Calculated properties

## La2CoPdO6 (space group R-3)
r2SCAN+U results
m<sub>h</sub>* (ab plane): 1.7 m_0
c-axis hole effective mass: 2.1 m_0

## Zr2TiPd4Sb4 (space group I-42m)
r2SCAN results
number of 5s electrons per antimony atom in filled states: 1.6
mean energy of the filled antimony 5s states measured from the valence band edge: -9.71 eV
number of 5p electrons per antimony atom in filled states: 3.7
mean energy of the filled antimony 5p states measured from the valence band edge: -2.99 eV

## hexagonal Mg<sub>2</sub>IrGe (space group P6<sub>3</sub>/mmc)
r2SCAN results
remark: metallic, and in good metals electrons carry most of the heat
B/G ratio: 1.73
longitudinal acoustic velocity: 5.13 km/s
v<sub>t</sub>: 2.93 km/s
Debye sound velocity v<sub>D</sub>: 3.26 km/s
T<sub>D</sub>: 375 K
minimal lattice thermal conductivity (k<sub>min</sub>): 0.92 W/(m·K)

## Cs3Mg2H7 (space group I4/mmm)
r2SCAN shifted to the HSE06 gap results
photon energy hν at the 1 per micron onset of direct absorption: 4.47 eV
calculated absorption onset relative to the band gap: 0.63 eV
photon energy hν at the 10 per micron onset of direct absorption: 5.02 eV
direct-transition absorption coefficient α(589 nm): 0.00 per μm
ideal solar conversion efficiency of a 0.5 micron thick PV cell without phonon-assisted absorption: 0.0 %

## monoclinic Ac<sub>2</sub>NpN<sub>2</sub>Te<sub>2</sub> (space group C2/m)
r2SCAN+rVV10 results
C<sub>44</sub>: 35.5 GPa
C<sub>55</sub>: 34.6 GPa
C<sub>66</sub>: 33.4 GPa
C<sub>15</sub>: -6.3 GPa
C<sub>25</sub>: 1.8 GPa
C<sub>35</sub>: -5.4 GPa

## orthorhombic Ca<sub>5</sub>In<sub>2</sub>Ga<sub>2</sub> (space group Cmce)
r2SCAN results
EFG tensor eigenvalue V<sub>zz</sub> for In: -10.7 ×10²¹ V/m²
In quadrupolar asymmetry parameter η<sub>Q</sub>: 0.99
absolute value of eQV_zz/h at the indium nucleus: 200 MHz
highest-frequency In NQR line: 30.6 MHz
EFG tensor eigenvalue V<sub>zz</sub> for Ga: -8.87 ×10²¹ V/m²
Ga quadrupolar asymmetry parameter η<sub>Q</sub>: 0.25

## hexagonal InTaSe<sub>2</sub> (space group P-6m2)
r2SCAN results
Fermi-level density of states g(E<sub>F</sub>) in the presence of SOC: 0.50 per eV per atom

## Cs2KPuBr6 (space group Fm-3m)
HSE06 results
calculated min. direct gap: 3.61 eV

## monoclinic SmScGe<sub>2</sub>O<sub>7</sub> (space group C2)
r2SCAN results
DOS effective mass m<sub>d</sub>* of the conduction band: 0.48 m_0
effective DOS N<sub>c</sub> (T = 300 K): 8.4e+18 per cm³
energy separation between the two lowest conduction bands: 0.94 eV
effective mass of holes: 2.4 m_0
hole density-of-states effective mass: 3.7 m_0
300 K effective density of valence-band states N<sub>V</sub>: 1.8e+20 per cm³

## triclinic AgTeSe (space group P1)
r2SCAN+rVV10 shifted to the HSE06 gap results
refractive index n (λ → ∞): 3.37
high-frequency dielectric constant: 11.3
refractive index at a wavelength of 589 nm: 4.07
static electronic birefringence: 0.784
optical anisotropy Δn (589 nm): 1.638
photon energy hν at the 1 per micron onset of direct absorption: 0.93 eV

## Sr2LaNbN4 (space group Pmn21)
r2SCAN shifted to the HSE06 gap results
refractive index n<sub>a</sub> at 589 nm: 2.55
index of refraction for b-polarized light (589 nm): 2.46
refractive index n in the crystallographic c direction at λ = 589 nm: 2.46

## monoclinic PuICl (space group C2/m)
r2SCAN+rVV10 results
atomic volume: 33 A^3/atom

## triclinic C<sub>28</sub>H<sub>26</sub>N<sub>4</sub>O<sub>10</sub>S<sub>2</sub> (space group P-1)
r2SCAN + spin-orbit coupling results
electronic band gap at the r2SCAN+SOC level: 2.04 eV

## monoclinic C<sub>9</sub>H<sub>13</sub>N<sub>3</sub>OSSn (space group P2<sub>1</sub>)
r2SCAN+rVV10 shifted to the HSE06 gap results
refractive index n (λ → ∞): 1.78
high-frequency dielectric constant: 3.17
refractive index at a wavelength of 589 nm: 1.86
static electronic birefringence: 0.355
optical anisotropy Δn (589 nm): 0.491
Abbe's number: 9.6

## rhombohedral Rb<sub>3</sub>Ce<sub>3</sub>NpS<sub>8</sub> (space group R-3m), 237Np Mössbauer effect
r2SCAN+rVV10 results
Np isomer shift relative to NpAl<sub>2</sub>: 0.00 mm/s

## Br6KTi2 (space group C2/m, #12)
r2SCAN+U+rVV10 results
μ_Ti: 1.26 Bohr magnetons

## Pt3Cu2Zn4 (space group C2/m)
r2SCAN results
atomic volume: 14 A^3/atom

## YAgIn2 (space group P4/mmm)
r2SCAN results
ρλ product along the least favorable axis: 13.8 ×10⁻¹⁶ Ω m²

## Ta5NiRu6 (space group Immm)
r2SCAN results
perceptual lightness L*: 79
colour parameter a*: 1
CIELAB b*: -2
chroma in the CIE L*a*b* colour space: 3

## monoclinic MgIrSn<sub>3</sub> (space group C2/m)
r2SCAN results
wavelength of the dip in R(λ): 500 nm
reflectance at the dip: 53 %

## orthorhombic Sr<sub>2</sub>V<sub>2</sub>O<sub>7</sub> (space group Cmc2<sub>1</sub>)
r2SCAN results
calculated min. direct gap: 2.31 eV
observed: Sr2V2O7 (P-1): band gap = 2.97 eV (powder, UV-visible absorption edge)

## tetragonal Ca<sub>2</sub>Pt<sub>4</sub>Ge<sub>3</sub>Sb (space group P-4m2)
r2SCAN results
EFG tensor eigenvalue V<sub>zz</sub> for Ca: 0.78 ×10²¹ V/m²
Ca quadrupolar asymmetry parameter η<sub>Q</sub>: 0.28
absolute value of eQV_zz/h at the calcium nucleus: 0.769 MHz
highest-frequency Ca NQR line: 0.163 MHz
EFG tensor eigenvalue V<sub>zz</sub> for Sb: -14.4 ×10²¹ V/m²
Sb quadrupolar asymmetry parameter η<sub>Q</sub>: 0.00

## orthorhombic Zr<sub>3</sub>FeB<sub>7</sub> (space group Cmcm)
r2SCAN results
Zr-4d N(E<sub>F</sub>) per eV per Zr atom: 0.43
Fe-3d N(E<sub>F</sub>) per eV per Fe atom: 1.00
B-2p N(E<sub>F</sub>) per eV per B atom: 0.089

## tetragonal CaLa<sub>4</sub>S<sub>5</sub> (space group I4/m)
r2SCAN+rVV10 results
free-carrier plasma frequency: 4.29 eV
Fermi-surface rms average of v<sub>F</sub>: 6.27 ×10⁵ m/s
ρ<sub>0</sub> × λ: 17.9 ×10⁻¹⁶ Ω m²
minimum plasma frequency: 3.98 eV
largest intraband plasma frequency: 4.84 eV
best-axis ρλ: 14.3 ×10⁻¹⁶ Ω m²

## orthorhombic Sc<sub>2</sub>Pt<sub>5</sub>Si<sub>3</sub> (space group Cmc2<sub>1</sub>)
r2SCAN results
mean Bader basin volume V<sub>Bader</sub> of Sc: 10.3 Å^3
mean Bader basin volume V<sub>Bader</sub> of Pt: 21.2 Å^3
mean Bader basin volume V<sub>Bader</sub> of Si: 10.4 Å^3

## LiBa2AlO4 (space group P21/m)
r2SCAN + spin-orbit coupling results
magnitude of the valence-band spin splitting: 0.00 meV
valence-band spin-splitting coefficient α: 0.00 eV Å
spin splitting Δ<sub>CB</sub>: 0.00 meV
linear spin-splitting coefficient of the conduction band: 0.00 eV Å

## C13H13NO5 (space group Pc)
r2SCAN+rVV10 results
electron effective mass along a direction 2° from [001]: 5.0 m_0
m<sub>e</sub>*[010]: 8.2 m_0
electron effective mass at 2° from the normal to the bc plane: 33 m_0

## ZrTeSe2 (space group P21/m)
r2SCAN+rVV10 results
C<sub>abs</sub>/V of a small sphere in water (400–700 nm): 8.1 μm²/μm³
C<sub>abs</sub>/V of a small sphere in water (700–1350 nm): 1.6 μm²/μm³

## K2Pu(BO3)2 (space group R-3m)
r2SCAN results
size of the spin moment per plutonium atom with spin-orbit interaction included: 3.41 Bohr magnetons
total spin magnetic moment with spin-orbit coupling: 3.86 μB per formula unit

## triclinic C<sub>14</sub>H<sub>8</sub>Cl<sub>4</sub>N<sub>2</sub>OS (space group P-1)
r2SCAN+rVV10 results
number of 2p electrons per carbon atom in filled states: 2.6
mean energy of the filled carbon 2p states measured from the valence band edge: -5.45 eV
number of 1s electrons per hydrogen atom in filled states: 0.7
mean energy of the filled hydrogen 1s states measured from the valence band edge: -5.84 eV
number of 2p electrons per oxygen atom in filled states: 4.1
mean energy of the filled oxygen 2p states measured from the valence band edge: -4.79 eV

## monoclinic HgIn<sub>4</sub>Br<sub>4</sub> (space group C2/m)
r2SCAN+rVV10 shifted to the HSE06 gap results
refractive index n (λ → ∞): 2.81
high-frequency dielectric constant: 7.89
refractive index at a wavelength of 589 nm: 3.62
static electronic birefringence: 0.533
optical anisotropy Δn (589 nm): 1.600
photon energy hν at the 1 per micron onset of direct absorption: 1.62 eV

## tetragonal MoRhPd<sub>2</sub> (space group P4mm)
r2SCAN results
EFG tensor eigenvalue V<sub>zz</sub> for Mo: 0.94 ×10²¹ V/m²
Mo quadrupolar asymmetry parameter η<sub>Q</sub>: 0.00
absolute value of eQV_zz/h at the molybdenum nucleus: 0.502 MHz
highest-frequency Mo NQR line: 0.151 MHz
EFG tensor eigenvalue V<sub>zz</sub> for Rh: 3.97 ×10²¹ V/m²
Rh quadrupolar asymmetry parameter η<sub>Q</sub>: 0.00